DFT results

Compound  Symmetry  System  Method  Remark  Result  measured
BaAg2P2  I4/mmm  -  hybrid DFT (HSE06)  -  calculated E_gap 0.00 eV  -
Mn3Fe5  R32  -  DFT-PBEsol  doubtful: the cell isn't fully relaxed  bulk modulus B 241 GPa  -
Au2SiSe3  Imm2  -  DFT (r2SCAN)  -  mean atomic volume 24.4 Å3/atom  -
Cs3Bi3Se5S  Cm  -  DFT-PBEsol  doubtful  static dielectric constant ε_0 31.5  -
ReRh2  Immm  -  DFT-PBEsol  -  minimum optical phonon frequency ω_min at the Γ point (imaginary modes negative) 140.4 1/cm; electron-phonon coupling strength λ 0.530; electron mean free path at 300 K 6.102 nm  -
Pb3Ga2O6  I4/mmm  -  DFT (r2SCAN)  -  conduction-band effective mass 0.42 m₀  -
MnSnF6  P-1  on the lattice of CuSnF6  hybrid DFT (HSE06)  -  minimum optical phonon frequency ω_min at the Γ point (imaginary modes negative) 93.41 1/cm  -
Ca2Pb3Bi2O2  P-4m2  -  hybrid DFT (HSE06)  -  formation enthalpy -0.91 eV atom⁻¹  -
CdVO3  Cmcm  -  HISS  -  mean atomic volume 15.9 Å3/atom  CdVO3 (Pnma): volume = 13.39 Å³/atom (diffraction)
Ga4AlP4As  Imm2  -  WC  doubtful  conduction-band effective mass 0.33 m₀  -
LaPdBi2  P4/nmm  -  SevenNet-l3i5 (machine-learned potential)  -  bulk modulus B 54 GPa  -
Hf2CN  Pmma  on the lattice of Nb2CN  rev-vdW-DF2  -  DOS within ~0.2 eV of E_F 0.275 states/eV per atom  -
ScTaAu8  P4/m  -  PET-MAD-S 1.6 (machine-learned potential)  -  polycrystalline transverse sound velocity 1.428 km/s; Debye temperature from elastic constants 184.6 K  -
SrMn2P2  P-3m1  -  LDA+U  -  net magnetization 0.60 μB/atom  -
ZrTi2O  Imma  -  r2SCAN+D3(BJ)-ATM  doubtful: the cells may differ in a second way, such as a distortion that only some of them made, so their differences needn't come from the stated change  DOS within ~0.4 eV of E_F 0.551 states/eV per atom; ΔE_mix vs. R-3c Zr3O and R-3c Ti3O -35.46 meV atom⁻¹  -
Au5GaSb  P4/mmm  -  vdW-DF2  -  mean atomic volume 22.5 Å3/atom  -